DFT results

Formula	Space group	System	Method	V/N [Å3/atom]	experiment
orthorhombic Sc2Se2Te	Immm, No. 71	-	DFT-PBEsol	25.8	-
tetragonal Y2ZnIn intermetallic	P4/mmm, No. 123	-	SOGGA	23.4	-
Ir2SbAsTe2	Pm	-	DFT (r2SCAN)	22.0	-
orthorhombic niobium silicide Nb5Si	Cmmm, No. 65	-	PET-OMat-S (machine-learned potential)	17.5	-
tetragonal calcium magnesium oxide CaMgO2	P4/nmm, No. 129	-	vdW-DF3-opt1	12.6	-
MgAgAs-type LuNiSb	-	pressurized to 4 GPa	DFT-PBEsol	19.0	LuNiSb (F-43m) at ambient pressure: volume = 20.04 Å³/atom (diffraction)
tetragonal ordered CdGe0.5Si0.5As2	I-4, No. 82	pressurized to 1.5 GPa	SG4	23.7	-
PbSnTe2	R3m	+1.2% uniaxial strain along [1-100]	optB88-vdW	35.2	-